Formula & Symmetry & Theory & Remark & Result & measured \\
\hline
TaHf3C4 & R-3m & DFT-r2SCAN & - & enthalpy of formation -1.01 eV/atom & - \\
SiPNCl6 & P1 & r2SCAN+D4 & - & total magnetic moment per atom 0.00 μB per atom & - \\
InZnSc2 & Fm-3m & DFT-r2SCAN & the magnetic order is undecided & maximum local moment m_max 0.05 μB; μ_0M_s 0.02 T; magnitude of the spin polarisation P at the Fermi energy 1 %; energetic preference for ferromagnetism over the lowest-lying alternative ordering 0.0 meV per magnetic atom & - \\
lithium iron(III) pyrophosphate (LiFeP2O7) & P2_1 & r2SCAN+U & - & maximum local moment m_max 4.05 μB; μ_0M_s 0.00 T; energetic preference for ferromagnetism over the lowest-lying alternative ordering -13 meV per magnetic atom & ordered moment 4.6 μB (for Fe, at 1.5 K) \\
RhMn3Sc2 & P6_3/mmc & DFT-r2SCAN & - & noncollinear stabilization energy relative to the most stable collinear configuration 0.0 meV per magnetic atom; stabilisation energy of non-collinear magnetic order at fixed crystal structure 0.0 meV per magnetic atom; stabilisation energy of non-coplanar magnetic order with respect to the lowest-energy planar or collinear order 0.0 meV per magnetic atom; stabilization energy of the most stable spin configuration found, collinear or not, relative to the trial's own configuration 0.0 meV per magnetic atom; resultant moment per magnetic site with spin orientations relaxed 0.82 μB; magnetisation μ₀M with spins free to rotate 0.29 T & - \\
Cu6NaRbS4 & P-3m1 & DFT-r2SCAN & - & crystallographic density Dx 3.74 g cm⁻³; formation energy ΔEcp relative to the most competing phases 30 meV per atom; crystal binding energy relative to isolated atoms 3.63 eV/atom & - \\
Bi2FeLu6 & P-62m & DFT-r2SCAN & - & crystallographic density Dx 10.80 g cm⁻³; formation energy ΔEcp relative to the most competing phases -19 meV per atom; crystal binding energy relative to isolated atoms 4.35 eV/atom; electronic DOS g(EF) 0.58 per eV per atom & - \\
AgCu3S2 & P21 & DFT-r2SCAN & - & computed VBM–CBM gap 0.00 eV & - \\